Simulation summary

Ag3NiB2O6 [P21/c, #14] / PBE+U / lattice constant a 5.244 angstrom / cell parameter along the b axis 6.436 angstrom / unit-cell parameter c 9.916 angstrom / β angle of the conventional unit cell 121.1 degrees
RbAgCuBr4 [P42/mmc, #131] / DFT (PBEsol) / lattice constant a 7.127 angstrom / unit-cell parameter c 9.449 angstrom / ρ_calc 3.990 g/cm3 / average nearest-neighbor distance 2.596 angstrom / smallest first-neighbour distance of bromine 2.420 angstrom / first-shell Br bond distance (max.) 2.619 angstrom
Lu6AuCd [Pm-3, #200], at 6 GPa / DFT (PBE) / lattice constant a 5.736 angstrom / ρ_calc 11.96 g/cm3 / average nearest-neighbor distance 2.936 angstrom
ordered Ta0.5Nb0.5As0.5P0.5 [Pc, #7], (010) biaxial strain, ε = -1.6% / DFT (PBE) / lattice constant a 4.738 angstrom / cell parameter along the b axis 4.856 angstrom / unit-cell parameter c 6.165 angstrom / ρ_calc 9.632 g/cm3 / average nearest-neighbor distance 2.530 angstrom / smallest first-neighbour distance of tantalum 2.524 angstrom
ordered Ge0.125Si0.875C [R3m, #160], [0001] axis strained uniaxially by -3% / DFT (PBE) / lattice constant a 3.125 angstrom / unit-cell parameter c 59.30 angstrom / ρ_calc 3.629 g/cm3 / average nearest-neighbor distance 1.867 angstrom / smallest first-neighbour distance of germanium 1.925 angstrom / first-shell Ge bond distance (max.) 1.959 angstrom
AlCl3 [C2/m, #12], at 1 GPa / PBE+D3(BJ) / lattice constant a 5.886 angstrom / cell parameter along the b axis 10.19 angstrom / unit-cell parameter c 6.009 angstrom / ρ_calc 2.594 g/cm3 / average nearest-neighbor distance 2.320 angstrom / smallest first-neighbour distance of aluminum 2.320 angstrom [measured: AlCl3 (C2/m): a = 5.914, b = 10.234, c = 6.148 Å (diffraction structure refinement, on the paper's own axes); AlCl3 (C2/m) at ambient pressure: density 2.4 g/cm³ (293 K, from specific gravity)]
WReSnSe6 [Cm, #8], (001) biaxial strain, ε = +2% / PBE+D3(BJ) / lattice constant a 12.24 angstrom / cell parameter along the b axis 3.241 angstrom / unit-cell parameter c 10.44 angstrom / ρ_calc 8.055 g/cm3 / average nearest-neighbor distance 2.586 angstrom / smallest first-neighbour distance of tungsten 2.546 angstrom
Ba2LaAg5S6 [C2/m, #12], (001) biaxial strain, ε = +2.4% / DFT (PBEsol) / lattice constant a 14.11 angstrom / cell parameter along the b axis 4.326 angstrom / unit-cell parameter c 10.84 angstrom / ρ_calc 5.763 g/cm3 / average nearest-neighbor distance 2.610 angstrom / smallest first-neighbour distance of silver 2.392 angstrom [measured: Ba2LaAg5S6 (C2/m): a = 13.909, b = 4.229, c = 11.213 Å (single crystal, 115 K, single-crystal X-ray diffraction, on the paper's own axes)]
Li2F [P-3m1, #164], [11-20] axis strained uniaxially by -1.6% / DFT (PBEsol) / lattice constant a 2.852 angstrom / unit-cell parameter c 5.020 angstrom / ρ_calc 1.560 g/cm3 / average nearest-neighbor distance 2.002 angstrom / smallest first-neighbour distance of lithium 2.002 angstrom / first-shell Li bond distance (max.) 2.030 angstrom
Pt3TeSe5 [Cm, #8] / PBE+D3(BJ) / lattice constant a 11.77 angstrom / cell parameter along the b axis 3.824 angstrom / unit-cell parameter c 8.202 angstrom / ρ_calc 9.973 g/cm3 / average nearest-neighbor distance 2.544 angstrom / β angle of the conventional unit cell 92.06 degrees
ordered Rb0.5K0.5Au [Fm-3m, #225] / DFT (PBEsol) / lattice constant a 7.906 angstrom / ρ_calc 6.969 g/cm3 / average nearest-neighbor distance 3.423 angstrom / smallest first-neighbour distance of potassium 3.423 angstrom / first-shell K bond distance (max.) 3.423 angstrom
NiCuZn2 [Pmmm, #47], (010) biaxial strain, ε = +2.4% / DFT (PBE) / lattice constant a 2.763 angstrom / cell parameter along the b axis 3.283 angstrom / unit-cell parameter c 5.564 angstrom / ρ_calc 8.325 g/cm3 / average nearest-neighbor distance 2.545 angstrom / smallest first-neighbour distance of copper 2.582 angstrom
BiIr2NbS8 [Pmn21] / r²SCAN+D3(BJ) / lattice constant a 3.571 angstrom / cell parameter along the b axis 12.05 angstrom / unit-cell parameter c 11.48 angstrom / ρ_calc 6.341 g/cm3 / average nearest-neighbor distance 2.415 angstrom / smallest first-neighbour distance of sulfur 2.311 angstrom
SmOCl [P4/nmm, #129] / DFT (PBEsol) / lattice constant a 3.918 angstrom / unit-cell parameter c 6.708 angstrom / ρ_calc 6.510 g/cm3 / average nearest-neighbor distance 2.540 angstrom / smallest first-neighbour distance of samarium 2.282 angstrom / first-shell Sm bond distance (max.) 2.282 angstrom [measured: a = 3.982, c = 6.721 Å (diffraction)]
FeCl2, sheet / DFT (PBE) / lattice constant a 3.530 angstrom / average nearest-neighbor distance 2.472 angstrom / out-of-plane distance between the outermost atoms 2.800 angstrom
ordered Ge0.75Si0.25 [P-3m1, #164], (11-20) biaxial strain, ε = +1% / DFT-LDA / lattice constant a 3.949 angstrom / unit-cell parameter c 13.07 angstrom / ρ_calc 4.662 g/cm3 / average nearest-neighbor distance 2.412 angstrom / smallest first-neighbour distance of germanium 2.404 angstrom / first-shell Ge bond distance (max.) 2.467 angstrom
SrAg4Bi2 [R-3m, #166] / DFT (PBE) / lattice constant a 4.887 angstrom / unit-cell parameter c 25.64 angstrom / ρ_calc 8.803 g/cm3 / average nearest-neighbor distance 3.009 angstrom
LiBaP [P-62m], +2.4% biaxial strain in the (0001) plane / DFT (PBEsol) / lattice constant a 7.734 angstrom / unit-cell parameter c 4.443 angstrom / ρ_calc 3.793 g/cm3 / average nearest-neighbor distance 3.014 angstrom / smallest first-neighbour distance of lithium 2.840 angstrom / first-shell Li bond distance (max.) 3.576 angstrom
Al3O4 [Imma, #74], at 3 GPa / DFT (PBE) / lattice constant a 5.534 angstrom / cell parameter along the b axis 6.061 angstrom / unit-cell parameter c 8.081 angstrom / ρ_calc 3.552 g/cm3 / average nearest-neighbor distance 1.916 angstrom / smallest first-neighbour distance of aluminum 1.885 angstrom
cubic double perovskite Ba2CaOsO6, at 3 GPa / DFT (PBEsol) / lattice constant a 8.240 angstrom / ρ_calc 7.133 g/cm3 / average nearest-neighbor distance 2.139 angstrom / ⟨dNN⟩ (Os site, 6-fold coordination) 1.906 angstrom [measured: Ba2CaOsO6 (B-site ordered cubic double perovskite, Fm-3m) at ambient pressure: a = 8.346 Å (powder, 3.5 K, Rietveld refinement)]
ordered W0.75Mo0.25Se1.5Te0.5 [P3m1, #156], (0001) biaxial strain, ε = -0.75% / PBE+D3(BJ) / lattice constant a 3.308 angstrom / unit-cell parameter c 26.12 angstrom / ρ_calc 9.230 g/cm3 / average nearest-neighbor distance 2.564 angstrom / smallest first-neighbour distance of tungsten 2.533 angstrom / first-shell W bond distance (max.) 2.707 angstrom
GeSi5C5Sn [Cm] / DFT (PBEsol) / lattice constant a 5.664 angstrom / cell parameter along the b axis 9.957 angstrom / unit-cell parameter c 5.712 angstrom / ρ_calc 4.289 g/cm3 / average nearest-neighbor distance 1.954 angstrom / β angle of the conventional unit cell 109.6 degrees
Ruddlesden-Popper Sr2TiO4 [I4/mmm, #139], at 8 GPa / r2SCAN meta-GGA / lattice constant a 3.828 angstrom / unit-cell parameter c 12.40 angstrom / ρ_calc 5.245 g/cm3 / average nearest-neighbor distance 2.075 angstrom / smallest first-neighbour distance of oxygen 1.914 angstrom / first-shell O bond distance (max.) 1.977 angstrom [measured: Sr2TiO4 (I4/mmm) at ambient pressure: density 4.7 g/cm³; Sr2TiO4 (K2MgF4 type, I4/mmm) at ambient pressure: a = 3.884, c = 12.6 Å]
ε-TiH2 / DFT (PBEsol) / lattice constant a 3.177 angstrom / unit-cell parameter c 4.136 angstrom / ρ_calc 3.968 g/cm3 / average nearest-neighbor distance 1.895 angstrom [measured: a = 3.163, c = 4.391 Å, density 3.9 g/cm³ (tetragonal)]
willemite-II Si3N4 [I-43d] / DFT (PBEsol) / lattice constant a 6.457 angstrom / ρ_calc 3.462 g/cm3 / average nearest-neighbor distance 1.748 angstrom / smallest first-neighbour distance of nitrogen 1.748 angstrom / first-shell N bond distance (max.) 1.748 angstrom [measured: Si3N4 (hexagonal): density 3.2 g/cm³ (293 K)]
Pb3Si5 [Pmm2], +2% biaxial strain in the (001) plane / r2SCAN meta-GGA / lattice constant a 4.138 angstrom / cell parameter along the b axis 4.329 angstrom / unit-cell parameter c 12.23 angstrom / ρ_calc 5.776 g/cm3 / average nearest-neighbor distance 2.523 angstrom / smallest first-neighbour distance of silicon 2.425 angstrom
In4Ga3AlN8 [Pm], +2% biaxial strain in the (001) plane / DFT (PBE) / lattice constant a 8.167 angstrom / cell parameter along the b axis 3.437 angstrom / unit-cell parameter c 7.971 angstrom / ρ_calc 6.005 g/cm3 / average nearest-neighbor distance 2.032 angstrom / smallest first-neighbour distance of aluminum 1.895 angstrom
ordered PbZr0.5Ti0.5O3 [Amm2, #38], [100] axis strained uniaxially by +2% / DFT-LDA / lattice constant a 4.066 angstrom / cell parameter along the b axis 7.921 angstrom / unit-cell parameter c 8.167 angstrom / ρ_calc 8.200 g/cm3 / average nearest-neighbor distance 2.030 angstrom / smallest first-neighbour distance of zirconium 1.973 angstrom
ordered Mg0.25Zn0.75S0.75Se0.25 [R3m, #160], [1-100] axis strained uniaxially by +1% / DFT (PBEsol) / lattice constant a 3.912 angstrom / unit-cell parameter c 38.10 angstrom / ρ_calc 3.930 g/cm3 / average nearest-neighbor distance 2.353 angstrom / smallest first-neighbour distance of selenium 2.413 angstrom / first-shell Se bond distance (max.) 2.439 angstrom
BeHgZn2Te4 [Pm, #6] / DFT (PBEsol) / lattice constant a 7.047 angstrom / cell parameter along the b axis 4.267 angstrom / unit-cell parameter c 7.423 angstrom / ρ_calc 6.329 g/cm3 / average nearest-neighbor distance 2.560 angstrom / β angle of the conventional unit cell 90.01 degrees
M'-YTaO4 [P2/c, #13], [001] axis strained uniaxially by +1% / DFT (PBEsol) / lattice constant a 5.094 angstrom / cell parameter along the b axis 5.403 angstrom / unit-cell parameter c 5.340 angstrom / ρ_calc 7.601 g/cm3 / average nearest-neighbor distance 1.981 angstrom / smallest first-neighbour distance of yttrium 2.286 angstrom [measured: YTaO4 (M' monoclinic, P2/c): density 7.55 g/cm³ (lightly doped phosphor); YTaO4 (P2/c): a = 5.11, c = 5.292 Å (XRD, on the paper's own axes)]
Co4InP10 [R3m, #160] / DFT (PBE) / lattice constant a 6.954 angstrom / unit-cell parameter c 17.50 angstrom